Within GGA-PBEsol, Sc2GaAl3N6 (Cm) (+2% uniaxial strain along [001]) (remark: doubtful) is found to have a harmonic mean of the directional hole effective masses of 3.944 m_e.
half-Heusler ScNiSb (F-43m) was studied in DFT-LDA, where its G_H equals 78.89 GPa, its aggregate Young's modulus Y (VRH) equals 197.3 GPa, its elastic constant C11 equals 240.8 GPa, its elastic constant C12 equals 77.09 GPa and its elastic constant C44 equals 76.97 GPa.
FePdB2 (Amm2) was studied in GGA-PBE, where its longest Fe–neighbour distance in the first coordination sphere equals 2.229 angstrom.
rhombohedral ordered ZnS0.8Se0.2 (R3m, No. 160) was studied in vdW-DF-cx, where its enthalpy of formation equals -0.91 eV atom⁻¹.
Within GGA-PBEsol, hexagonal Na3Sb (P63/mmc) (+3% uniaxial strain along [1-100], other dimensions held) is found to have an average nearest-neighbor distance ⟨d_NN⟩ of 3.115 angstrom, a minimum first-shell distance around Sb of 3.097 angstrom and a longest Sb–neighbour distance in the first coordination sphere of 3.573 angstrom.
HfSiC2 (P3m1) was studied in PET-MAD-S 1.6 (machine-learned potential), where its enthalpy of formation equals -0.20 eV atom⁻¹.
LaBiFe2O6 (P4/mmm) was studied in GGA-PBEsol, where its N(E) within ~0.2 eV of E_F equals 0.502 states/eV per atom, its electron spin polarization in an energy window around E_F equals -66.22 % and its largest atomic spin magnetic moment equals 2.505 Bohr magnetons.
trigonal Ru2RhNi (P3m1, No. 156) was studied in GGA-PBE, where its N(E) within ~0.2 eV of E_F equals 1.275 states/eV per atom, its average Fermi velocity equals 3.217 10⁵ m/s, its ħω_p (directional average) equals 6.312 eV, its bare in-plane plasma frequency ω_p,ab equals 6.542 eV, its bare c-axis plasma frequency ω_p,c equals 5.825 eV and its orientationally averaged ρλ figure of merit equals 5.571 10⁻¹⁶ Ω m².
When CuO2 (Fmmm) is measured, the volume is 18.93 Å³/atom (diffraction). Within GGA-PBE, CuO2 (Fd-3m) is found to have an average volume per atom of 11.8 Å3/atom.
Within PET-MAD-S 1.6+D3(BJ) (machine-learned potential), rhombohedral TlGa3AlAs5 (R3m, No. 160) is found to have a frequency of the lowest Γ-point optical mode (negative values denote imaginary frequencies) of 29.48 cm-1.
Within GGA-PBE, trigonal ordered Cd0.25Zn0.75S (P3m1, No. 156) (ε_[0001] = +1.6%, uniaxial) is found to have a mean transverse normal strain of -0.419 %.
trigonal MgGeN2 (P3m1, No. 156) was studied in MACE-MPA-0 (machine-learned potential), where its bulk modulus B_0 equals 129 GPa.
hexagonal Co3Pd (P-6m2, No. 187) was studied in revPBE (remark: doubtful: it includes the strain energy of another functional's geometry), where its enthalpy of formation equals 0.11 eV atom⁻¹.
trigonal ordered Sn0.75Si0.25O2 (P3m1, No. 156) was studied in GGA-PBE, where its CBM effective mass equals 0.35 m_e.
Within GGA-PBE, tetragonal ordered Ga0.4Al0.6As (I-4m2, No. 119) (biaxially strained by +1.6% in the (001) plane) (remark: doubtful) is found to have a static relative permittivity of 14.1.
Within GGA-PBEsol, orthorhombic Re3Co5 (Pmm2, No. 25) (biaxially strained by -1.2% in the (010) plane) is found to have a magnetization M of 0.59 μB/atom.
Within LAK, WReO6 (P4/mmm) is found to have an average volume per atom of 13.7 Å3/atom.
A two-dimensional crystal of ordered SnSe0.5Te0.5 was studied in HSE, where its E_vac − E_CBM equals 3.22 eV.
Experimentally, unstrained SiC (4H, P63mc) has a hole mass of 1 m_e (density-of-states). 4H-SiC ((11-20)-plane biaxial strain: +2%, cell clamped out of plane) was studied in GFN1-xTB (tight binding), where its harmonic mean of the directional hole effective masses equals 0.983 m_e, its E(ε) − E(0) equals 13.76 meV atom⁻¹ and its mean biaxial stress (tension positive) equals 9.383 GPa.
Within GGA-PBEsol, orthorhombic CoAg2Cu (Pmm2, No. 25) (biaxially strained by +3% in the (001) plane) is found to have a lattice parameter a of 2.741 angstrom, a b-axis length of 4.569 angstrom, a c-axis lattice parameter of 4.586 angstrom, a density of 9.780 g/cm^3, an average nearest-neighbor distance ⟨d_NN⟩ of 2.616 angstrom and a minimum first-shell distance around Co of 2.621 angstrom.
Within GGA-PBEsol, CuAu-I ordered In0.5Ga0.5As (remark: doubtful) is found to have an elastic constant C13 of 46.80 GPa, an elastic constant C33 of 92.81 GPa and an elastic constant C44 of 41.78 GPa.
B2 FeAl (biaxially strained by +2% in the (110) plane) was studied in r²SCAN, where its magnetization M equals 0.97 μB/atom.
Within LDA (VWN), monoclinic Zr2TaNbSi4 (P2/m, No. 10) (biaxially strained by +2% in the (100) plane) is found to have a N(E) within ~0.2 eV of E_F of 0.581 states/eV per atom.
Within PBE+D3(BJ), BeIBr (Ima2) (-2.4% biaxial strain in the (001) plane) is found to have an E(ε) − E(0) of 2.760 meV atom⁻¹ and a mean biaxial stress (tension positive) of -0.628 GPa.
orthorhombic ordered Zr0.5Hf0.5N (Pmmn, No. 59) was studied in WC (remark: doubtful: it includes the strain energy of another functional's geometry), where its enthalpy of formation equals -1.90 eV atom⁻¹.
C15 HfV2 (Fd-3m, No. 227) was studied in rVV10, where its N(E) within ~0.2 eV of E_F equals 2.265 states/eV per atom.
Within GGA-PBE, tetragonal ordered Sn0.5Ge0.5C7 (P-4m2, No. 115) (biaxially strained by +1% in the (001) plane) is found to have an E(ε) − E(0) of 3.079 meV atom⁻¹ and a mean biaxial stress (tension positive) of 6.340 GPa.
tetragonal IrNi2Cu (P4/mmm, No. 123) was studied in GGA-PBE, where its N(E) within ~0.4 eV of E_F equals 1.461 states/eV per atom, its electron spin polarization in an energy window around E_F equals -27.21 % and its largest atomic spin magnetic moment equals 0.542 Bohr magnetons.
Within GGA-PBEsol, rhombohedral BaHfN2 (R3m, No. 160) (biaxially strained by -1.2% in the (0001) plane) is found to have a static relative permittivity of 12.5.
Within PET-OMat-S (machine-learned potential), Pd2NCl (P-4m2) is found to have a frequency of the lowest Γ-point optical mode (negative values denote imaginary frequencies) of 105.3 cm-1.
TiSnO4 (R-3m) was studied in rigid-ion Morse (force field) (remark: doubtful: it relaxed to a cell whose proportions differ from the given one's by over 8%), where its average volume per atom equals 10.4 Å3/atom.
Within MACE-MPA-0 (machine-learned potential), rhombohedral ordered Sc0.8In0.2N (R-3m, No. 166) is found to have a frequency of the lowest Γ-point optical mode (negative values denote imaginary frequencies) of 88.85 cm-1.